{"formula": "InNbO4", "sg": "Pnc2, no. 30", "xc": "GGA-PBEsol", "lowest Γ-point phonon frequency excluding acoustic modes (imaginary reported as negative) [1/cm]": 122.7, "mean high-frequency relative permittivity": 5.351, "n_avg (long-wavelength limit, mean over directions)": 2.313}
{"formula": "Cr2NiPtN", "sg": "P4/mmm, no. 123", "xc": "r²SCAN", "mass per unit volume [g/cm3]": 10.38, "average nearest-neighbor distance ⟨dNN⟩ [Å]": 2.099, "average distance from Ni to its 2 nearest neighbors [Å]": 1.896, "average distance from Cr to its 2 nearest neighbors [Å]": 1.980}
{"formula": "B1 ZnSe", "case": "+3% biaxial strain in (001), no Poisson relaxation", "xc": "PET-OMat-S (machine-learned potential)", "remark": "without LO-TO splitting", "highest Γ-point phonon frequency [1/cm]": 24, "experimental value": "unstrained ZnSe (zinc blende, F-43m): highest zone-centre phonon 205 cm⁻¹ (powder, 300 K, Raman scattering)"}
{"formula": "hexagonal Mg3BN3", "case": "under biaxial strain of +0.8% in the (10-10) plane", "xc": "GGA-PBEsol", "average volume per atom [Å^3/atom]": 12.5, "experimental value": "unstrained Mg3BN3 (P63/mmc): volume 12.46 Å³/atom (diffraction)"}
{"formula": "WRu2Ir", "sg": "Ama2, no. 40", "xc": "GGA-PBEsol", "formation energy from the elements [eV/atom]": -0.23}
{"formula": "LaRh2Pd4", "sg": "I4/mmm", "xc": "r2SCAN+SOC", "average DOS within approximately ±0.2 eV of the Fermi level [states/eV per atom]": 0.928}
{"formula": "SrAu5", "sg": "P6/mmm, no. 191", "xc": "r²SCAN", "remark": "without LO-TO splitting", "highest Γ-point phonon frequency [1/cm]": 171}
{"formula": "ordered Sn0.5Ge1.5C", "sg": "P3m1, no. 156", "case": "under biaxial strain of +0.8% in the (0001) plane", "xc": "PET-OMAD-S (machine-learned potential)", "average volume per atom [Å^3/atom]": 16.9}